| crystal | space group | system | lab value | method | remark | theoretical band gap [eV] |
|---|---|---|---|---|---|---|
| ScAl3N4 | P3m1 | at 16 GPa | - | HSE | - | 4.3 |
| Janus SnSSe | - | -1.5% biaxial strain in the (0001) plane | SnSSe (alloy, P-3m1): band gap = 1.59 eV (nanostructure, diffuse reflectance) | HSE06@PBE | - | 1.4 |
| SrZrO$_{3}$ | Cmcm | - | - | HSE06@PBE | - | 5.5 |
| Mg2STe | P3m1 | +2.4% biaxial strain in the (11-20) plane, other dimensions held | - | WC | - | 1.2 |
| Ti$_{3}$ZrNb$_{2}$N$_{6}$ | P3m1 | at 12 GPa | - | TPSS | - | 0.0 |
| RbCdF$_{3}$ | Pm$\bar{3}$m | -2.25% biaxial strain in the (110) plane | - | GGA-PBE | - | 3.1 |
| Ag$_{9}$InSnBi | P3m1 | - | - | GGA-PBEsol | - | 0.0 |
| zinc-blende CdSe | F-43m | - | band gap = 1.7 eV (sphalerite, 300 K, direct) | HSE06@PBE | - | 1.5 |
| BaSrZr$_{2}$O$_{6}$ | P4/mmm | P4/mmm order with 33% unlike pairs | - | HSE06@PBE | doubtful: the cells may differ in a second way, such as a distortion that only some of them made, so their differences needn't come from the stated change | 5.0 |
| PbHfO$_{3}$ | R3m | +1% biaxial strain in the (0001) plane | unstrained PbHfO3 (perovskite, Pbam): band gap = 3.4 eV (optical measurement) | HSE | - | 4.1 |
| ordered Sc$_{0.875}$In$_{0.125}$N | C2/m | +1.5% uniaxial strain along [010] | - | GGA-PBE | - | 0.4 |
| InGa$_{3}$Se$_{3}$S | P3m1 | +1.5% uniaxial strain along [1-100] | - | PBE0+D3(BJ)-ATM | - | 1.9 |
| AlCu$_{2}$InO$_{4}$ | P$\bar{3}$m1 | -2.4% biaxial strain in the (0001) plane | - | GW (G0W0@PBE) | - | 1.7 |
| YBCO (YBa2Cu3O7) | - | - | - | r2SCAN+rVV10 | - | 0.0 |
| CdZn$_{5}$S$_{6}$ | P3m1 | - | - | LDA | - | 1.6 |
| Ga$_{3}$PSb$_{2}$ | Imm2 | - | - | GGA-PBE | - | 0.0 |